DFT results

platinum (Im-3m) by PET-OMat-S (machine-learned potential) => cell volume per atom 15.8 Å³ per atom [measured: Pt (Fm-3m): volume = 15.09 Å³/atom (diffraction)]
YScInN3 (I4mm), biaxially strained by -2% in the (100) plane by PBE (remark: without LO-TO splitting) => highest Γ-point phonon frequency 592 cm⁻¹
PtCr2O4 (Imma) by PBE+U => cell volume per atom 11.6 Å³ per atom
CsRbFe4As4 (Cmmm) by PBE => total magnetic moment per atom 0.33 μ_B/atom
Ge3SSeTe (Cm) by PBE => shortest center-to-vertex distance in the S coordination polyhedron 2.502 Å, maximum first-shell S–neighbour separation r_max 2.582 Å
δ-AuSn by r²SCAN => ΔEf -0.15 eV per atom [measured: formation enthalpy = -30.5 kJ/mol, or -0.158 eV/atom (hexagonal, 298 K)]
FeAl (Pm-3m), +2.4% biaxial strain in the (001) plane by PBEsol => total magnetic moment per atom 0.36 μ_B/atom
Sr2Cu3InO7 (Pmmm) by PBE => unit cell dimension a 3.665 Å, b-axis lattice constant 3.887 Å, c-axis lattice parameter 11.55 Å, mass per unit volume 5.981 g/cm3, mean distance to the closest neighbouring atom 2.054 Å, shortest center-to-vertex distance in the In coordination polyhedron 2.328 Å
LiNiZrO4 (Pmc2_1) by PBE+U => cell volume per atom 10.8 Å³ per atom
Co7NiSi8 (R3), biaxially strained by +1.5% in the (0001) plane by GFN1-xTB (tight binding) => cell volume per atom 11.7 Å³ per atom
HfZrS4 (P-3m1) by SevenNet-l3i5+D3(BJ) (machine-learned potential) => lowest zone-center optical phonon frequency (negative if imaginary) 32.04 cm⁻¹
grattarolaite (Fe3PO7) (R3m) by PBE+U => cell volume per atom 12.0 Å³ per atom [measured: volume = 11.54 Å³/atom (diffraction)]
2H-copper indium oxide (P6_3/mmc), biaxially strained by +1.2% in the (0001) plane by PBE => E_strained − E_unstrained 2.178 meV atom⁻¹, average of the two in-plane principal stresses (tension taken as positive) 2.002 GPa
YScAl2N4 (Pmm2), Pmm2 chemical order, 46% hetero-pairs by PBEsol => unit cell dimension a 3.059 Å, b-axis lattice constant 4.542 Å, c-axis lattice parameter 6.140 Å, mass per unit volume 4.747 g/cm3, mean distance to the closest neighbouring atom 2.100 Å
Ca3MnO4 (C2/m), +1% biaxial strain in the (010) plane by LDA+U => cell volume per atom 12.6 Å³ per atom
Ni2AuSn (P4/mmm), +3.6% (001) biaxial strain, out-of-plane dimension fixed by r²SCAN => DOS near EF (about ±0.2 eV) 0.572 states/eV per atom, average electron speed at the Fermi level 3.935 10⁵ m/s, E_strained − E_unstrained 36.44 meV atom⁻¹, average of the two in-plane principal stresses (tension taken as positive) 10.09 GPa
FeNi (Pm-3m) by r²SCAN => total magnetic moment per atom 1.91 μ_B/atom [measured: FeNi (alloy, Fm-3m): saturation moment per atom = 1.64 μB (magnetic induction)]
NaCuS (P4/nmm) by WC => electron effective mass m* 0.11 m_0
Ta3MoO6 (R3), +1% uniaxial strain along [0001] by PBE => calculated band gap 0.00 eV
TiNbW2S4Se4 (P-6m2) by PBE => DOS near EF (about ±0.4 eV) 0.444 states/eV per atom
Be2TeS (P-4m2) by PBE => cell volume per atom 18.4 Å³ per atom
ZrTaPtZn (P4mm) by r²SCAN => mass per unit volume 12.72 g/cm3, mean distance to the closest neighbouring atom 2.795 Å, unit cell dimension a 3.443 Å, c-axis lattice parameter 5.869 Å, mean distance between the zirconium site and the 14 closest atoms 3.054 Å
Mg2Zn2S3Se (P3m1), biaxially strained by +2.4% in the (10-10) plane by PBEsol => c-axis lattice parameter 13.26 Å, mass per unit volume 3.327 g/cm3, mean distance to the closest neighbouring atom 2.398 Å, shortest center-to-vertex distance in the Zn coordination polyhedron 2.344 Å, maximum first-shell Zn–neighbour separation r_max 2.401 Å, lattice strain Δd/d0 of the (10-10) planes -2.191 %
Ga2PAs (P-4m2), biaxially strained by +0.5% in the (100) plane by PBEsol => electron effective mass m* 0.06 m_0